DFT-r2SCAN gives TiNb₂N [P4/nmm] a V/N of 14 Å^3/atom.
DFT-r2SCAN predicts that Ti₄Al₃ [P6/mmm] has a V/N of 16 Å^3/atom.
DFT-r2SCAN predicts that CuAl₇Ti₈N₁₆ [P1̄] has a V/N of 9 Å^3/atom.
r2SCAN+rVV10 predicts that BaAu [Pnma] has a V/N of 33 Å^3/atom. In experiments on it, the volume is 32.83 Å³/atom (diffraction).
DFT-HSE06 gives CdAlAsSe [R3m] a V/N of 25 Å^3/atom.
DFT-r2SCAN predicts that Hf₁₄ZrNbO₃₂ [P1] has a V/N of 12 Å^3/atom.
r2SCAN+rVV10 predicts that PbTi2O5 [Pmmn] has a V/N of 13 Å^3/atom.
DFT-r2SCAN predicts that Sr₂Zn₃ [Immm] has a V/N of 29 Å^3/atom.
rev-vdW-DF2 gives AgBi₃ [Imm2] a V/N of 29 Å^3/atom.
DFT-r2SCAN predicts that KTl(CN)4 [I41/a] has a V/N of 21 Å^3/atom. Experimentally, it has a volume of 21.34 Å³/atom (295 K, diffraction).
DFT-r2SCAN predicts that Ta₅Mo₃ [P4/mmm] has a V/N of 17 Å^3/atom.
DFT-r2SCAN predicts that Co₇Si₁₆As [Fm3̄m] has a V/N of 13 Å^3/atom.